Simulation summary

When 3R-TaS2 (under uniaxial strain of -3% in the [0001] direction, other dimensions fixed) is calculated with rVV10 (remark: without LO-TO splitting), the top optical phonon is 391 cm-1. Experimentally, unstrained TaS2 (2H, P63/mmc) has a highest zone-centre phonon of 400 cm⁻¹ (Raman spectroscopy).

We ran DFT (r2SCAN) on monoclinic Ag2NaInI4 (space group No. 10) and found that its mean electron mass is 0.32 m_e.

When tetragonal BaMgAsBr (space group No. 129) is calculated with DFT (PBEsol), the elastic constant C13 is 22.94 GPa, the elastic constant C33 is 47.05 GPa, the elastic constant C44 is 15.43 GPa, the Poisson's ratio (Hill average) is 0.278, the longitudinal speed of sound in a polycrystal is 3.545 km/s and the transverse speed of sound in a polycrystal is 1.966 km/s.

We ran PET-OMAD-S (machine-learned potential) on K2ZnCdSTe2 (space group Cm) and found that its transverse speed of sound in a polycrystal is 1.426 km/s and its elastic Debye temperature is 151.6 K.

We ran DFT (PBEsol) on orthorhombic Nb2MoSi6 (space group No. 21) and found that its calculated band gap is 0.00 eV.

We ran DFT (r2SCAN) on wurtzite MnO (remark: not the ground state) and found that its density is 4.354 g/cm³, its mean distance to the nearest neighbour is 2.061 Å, its lattice constant a is 3.425 Å, its lattice constant c is 5.326 Å and its mean distance from the Mn site to its 4 nearest neighbours is 2.066 Å. In the lab, it shows a = 3.372, c = 5.386 Å (diffraction). In the lab, MnO (rock salt, Fm-3m) shows a density of 5.365 g/cm³ (298 K, X-ray).

We ran PET-MAD-S 1.6 (machine-learned potential) on Zr4CN3 (space group R-3m) (at 3 GPa) (remark: without LO-TO splitting) and found that its top optical phonon is 571 cm-1.

We ran DFT (PBEsol) on Cs4Cu3Ag (space group Pmm2) (+2% biaxial strain in the (001) plane) and found that its lowest optical phonon at the zone centre (negative if imaginary) is 14.97 cm⁻¹.

When tetragonal MgSe (space group No. 136) (+1.12% shear deformation between [001] and [110]) is calculated with PET-MAD-S 1.6 (machine-learned potential), the mean lattice thermal conductivity at 300 K is 9.322 W/(m K), the lattice thermal conductivity across the c axis at 300 K is 8.268 W/(m K), the lattice thermal conductivity along the c axis at 300 K is 11.43 W/(m K) and the mean lattice thermal conductivity at 300 K with a single isotope of each element is 9.758 W/(m K).

We ran DFT (PBEsol) on rutile SnO2 (space group No. 136) (+3% shear deformation between [001] and [110]) and found that its energy relative to the unstrained cell is 3.073 meV/atom and its shear stress is 2.692 GPa.

We ran hybrid DFT (HSE06) on trigonal InGaN2 (space group No. 156) (at 6 GPa) and found that its calculated smallest direct gap is 1.619 eV. Measurements on In0.5Ga0.5N (alloy, wurtzite, P63mc) find a band gap of 1.75 eV (film, 295 K, optical absorption).

We ran DFT (PBEsol) on cubic V4FeW3 (space group No. 229) (+1.8% shear deformation between [110] and [001]) and found that its density of states within about 0.2 eV of the Fermi level is 0.541 states/eV per atom, its energy relative to the unstrained cell is 1.078 meV/atom and its shear stress is 1.514 GPa.

We ran r²SCAN+D3(BJ)-ATM on trigonal GaAlNAs (space group No. 156) (at 6 GPa) and found that its resistivity times mean free path, ρλ (along c) is 90.71 10⁻¹⁶ Ω m².

We ran PET-OMAD-S (machine-learned potential) on tetragonal Hf3ZrZn2In2 (space group No. 107) and found that its energy of formation is -0.26 eV/atom.

We ran MACE-MPA-0 (machine-learned potential) on Au3Ag4 (space group Immm) (+3.6% uniaxial strain along [010], other dimensions held) and found that its lowest optical phonon at the zone centre (negative if imaginary) is 27.21 cm⁻¹.

We ran DFT (r2SCAN) on monoclinic InAlTe3 (space group No. 11) and found that its volume is 36.9 Å³/atom.

We ran DFT (r2SCAN) on tetragonal AgSc3As2Se2 (space group No. 115) (cell parameters taken from AgAl3As2Se2) (remark: doubtful) and found that its mean electronic relative permittivity is 7.803 and its long-wavelength refractive index (mean over directions) is 2.793.

When orthorhombic Y2PdSi (space group No. 38) is calculated with PET-OMAD-S (machine-learned potential), the bulk modulus is 84 GPa.

When orthorhombic Ga5PAs3Sb (space group No. 44) is calculated with DFT (PBEsol), the energy of formation is -0.26 eV/atom.

When tetragonal Ca4Bi2O (space group No. 139) is calculated with DFT (r2SCAN), the volume is 26.4 Å³/atom.

When tetragonal MnGaGe (space group No. 129) is calculated with hybrid DFT (HSE06), the calculated band gap is 0.00 eV.

We ran DFT (LDA) on rhombohedral ZrTaC (space group No. 160) (cell parameters taken from TiTaC) and found that its calculated band gap is 0.00 eV.

We ran DFT (LDA) on Zn2Si (space group Fm-3m) and found that its volume is 15.9 Å³/atom.

We ran SevenNet-l3i5 (machine-learned potential) on triclinic KGaSnSeS3 (space group No. 1) (remark: without LO-TO splitting) and found that its top optical phonon is 337 cm-1.

When monoclinic Mg2Sb2O7 (space group No. 12) is calculated with optB86b-vdW+U, the mean electron mass is 0.34 m_e.

When cubic Mo3WO8 (space group No. 221) is calculated with DFT (r2SCAN) (remark: doubtful: the cell and its end members may not have kept one structure), the energy of mixing from MoO2 and WO2 in the Fm-3m structure is -64.47 meV/atom.

We ran DFT (r2SCAN) on triclinic Mn3HgTe4 (space group No. 1) (uniaxial strain ∥ [010]: -1.5%) and found that its volume is 32.2 Å³/atom.

We ran DFT (r2SCAN) on tetragonal HfAl2Mn3 (space group No. 123) and found that its energy of formation is -0.23 eV/atom.

When alpha-ZnP2 (space group No. 96) (uniaxial strain ∥ [001]: -1.5%) is calculated with DFT (r2SCAN), the energy relative to the unstrained cell is 1.498 meV/atom and the uniaxial stress, positive in tension is -1.618 GPa.

When rhombohedral Cd4ZnTe5 (space group No. 160) is calculated with Stillinger-Weber (force field), the elastic constant C44 is 17.21 GPa, the Poisson's ratio (Hill average) is 0.307, the longitudinal speed of sound in a polycrystal is 3.502 km/s, the transverse speed of sound in a polycrystal is 1.847 km/s and the elastic Debye temperature is 192.2 K.

When triclinic BeZnSi2Sb3P (space group No. 1) is calculated with HISS, the calculated smallest direct gap is 1.532 eV.

When triclinic HfSe2Cl2 (space group No. 2) is calculated with HSE06+D3, the calculated band gap is 2.39 eV.